| Crystal | Symmetry | System | Functional | Remark | Result | experimental value |
|---|---|---|---|---|---|---|
| NaTl₂NbSe₄ | No. 121 | - | DFT-PBEsol | - | bulk elastic modulus 24 GPa | - |
| Xe | No. 194 | under 3 GPa pressure | optB86b-vdW | without LO-TO splitting | maximum zone-center phonon frequency (no LO-TO splitting) 90 cm-1 | - |
| ordered Sc₀.₅In₀.₂₅Al₀.₂₅N | No. 10 | - | DD-r2SCANH | - | theoretical direct band gap 2.851 eV | - |
| InCu | P63/mmc | - | SCAN | - | enthalpy of formation 0.00 eV per atom | - |
| Ga₆AlP₃Bi₄ | No. 160 | - | PET-OMAD-S (machine-learned potential) | - | enthalpy of formation -0.03 eV per atom | - |
| rhombohedral perovskite LaGaO₃ | - | - | DD-RSH-CAM | - | theoretical Eg 6.52 eV | LaGaO3 (orthorhombic perovskite, Pnma): band gap = 4.4 eV |
| Mn₂Ge | No. 194 | sheared by +4.5% between the [0001] and [112̄0] axes | MACE-MPA-0 (machine-learned potential) | without LO-TO splitting | maximum zone-center phonon frequency (no LO-TO splitting) 250 cm-1 | - |
| NaLaVO4 | P4/nmm | - | vdW-DF-cx | not the ground state | density of states N(E) averaged over approximately EF ± 0.4 eV 0.444 states/eV per atom; spin polarization near the Fermi level 65.79 %; highest spin moment of any atom 0.696 Bohr magnetons | - |
| Ta5W3 | P4/mmm | - | DFT (r2SCAN) | - | basal-plane ρe-ph at 300 K 9.369 uOhm cm; ρph(300 K) along c 16.50 uOhm cm; electron-phonon coupling strength λ 0.554; electronic mean free path at T = 300 K 7.281 nm | - |
| Hf₂Mo₂C₃N | No. 47 | - | DFT-PBEsol | - | bulk elastic modulus 271 GPa | - |
| Rb₃Cd₂Cl₇ | No. 139 | - | r2SCAN+rVV10 | - | theoretical direct band gap 3.752 eV | - |
| MoNbW2C2 | Pm | - | DFT-PBEsol | - | enthalpy of formation -0.23 eV per atom | - |
| Cs₃TeO₄F | No. 215 | - | hybrid DFT (HSE06) | - | theoretical direct band gap 5.114 eV | - |
| KRbMgZn₂Se₄ | No. 8 | - | SevenNet-l3i5+D3(BJ) (machine-learned potential) | - | enthalpy of formation -1.04 eV per atom | - |
| KAgSe | No. 194 | - | DFT-PBEsol | - | lowest zone-center optical phonon frequency (negative if imaginary) 42.21 cm-1 | - |
| ordered YSc₀.₅In₀.₅N₂ | No. 65 | under 8 GPa pressure | vdW-DF | - | theoretical Eg 0.94 eV | - |
| GaPOS₃ | No. 1 | +2.4% [001] uniaxial strain | r2SCAN+rVV10 | - | volume per atom 20.7 Å^3/atom | - |
| Mg₃Ti₂Ru | No. 123 | - | DFT-PBEsol | - | in-plane ρλ product 10.90 10⁻¹⁶ Ω m²; ρ0λ along c 26.20 10⁻¹⁶ Ω m²; Poisson's ratio (Voigt–Reuss–Hill average) 0.296; speed of sound (longitudinal, polycrystalline) 5.384 km s⁻¹; S-wave velocity of the polycrystalline material 2.898 km s⁻¹; θD from elastic constants 366.0 K | - |
| Sr₂TlTaO₆ | No. 225 | - | DFT (r2SCAN) | - | average ε∞ 4.472; direction-averaged n(0) 2.115; signed birefringence (nε − nω) 0.000 | - |
| Ga₂Al₂N₃As | No. 156 | - | DFT (r2SCAN) | - | cell length a 3.318 Å; unit-cell parameter c 11.11 Å; ρ 4.864 g/cc; mean nearest-neighbor separation 1.994 Å; d_min(Al–first shell) 1.906 Å; maximum distance from Al to its first-shell neighbors 1.976 Å | - |
| TaCo₂P₂ | No. 164 | - | DFT-PBEsol | - | volume per atom 12.8 Å^3/atom | - |
| Co₂NiAl₂ | No. 160 | - | DFT-PBEsol | - | magnetization M 0.37 μ_B/atom | - |
| Ga₂O₃ | No. 148 | in the Al₂O₃ lattice | DFT (r2SCAN) | - | theoretical direct band gap 4.887 eV | unstrained Ga2O3 (β, monoclinic, C2/m): smallest direct gap = 4.76 eV |
| ZrTaC2 | R-3m | - | DFT-PBEsol | - | volume per atom 11.7 Å^3/atom | - |
| K₂LiTlI₄ | No. 10 | - | DFT (r2SCAN) | - | avg. NN distance at the Li site (6 neighbors) 3.238 Å | - |
| TiWZn₄ | No. 216 | - | DFT-PBEsol | - | density of states N(E) averaged over approximately EF ± 0.2 eV 0.441 states/eV per atom | - |
| NaAgS | No. 129 | - | MACE-MPA-0 (machine-learned potential) | - | single-crystal elastic constant C44 18.98 GPa; Poisson's ratio (Voigt–Reuss–Hill average) 0.286; speed of sound (longitudinal, polycrystalline) 3.925 km s⁻¹; S-wave velocity of the polycrystalline material 2.147 km s⁻¹; θD from elastic constants 261.5 K | - |
| In₂Al₄P₃Sb₃ | No. 156 | - | MACE-MPA-0 (machine-learned potential) | - | lowest zone-center optical phonon frequency (negative if imaginary) 26.28 cm-1 | - |
| RbScSbH | No. 156 | - | r2SCAN0 | - | volume per atom 31.3 Å^3/atom | - |
| KTaO₃ | No. 65 | - | hybrid DFT (HSE06) | - | theoretical Eg 3.59 eV | KTaO3 (Pm-3m): band gap = 3.42 eV |
| Nb₂Fe | No. 164 | in the Nb₂Ru lattice | SCAN+rVV10 | - | magnetization M 0.41 μ_B/atom | - |
| chalcopyrite CuInS₂ | - | - | AM05 | without LO-TO splitting | maximum zone-center phonon frequency (no LO-TO splitting) 320 cm-1 | highest zone-centre phonon = 328 cm⁻¹ (infrared spectroscopy) |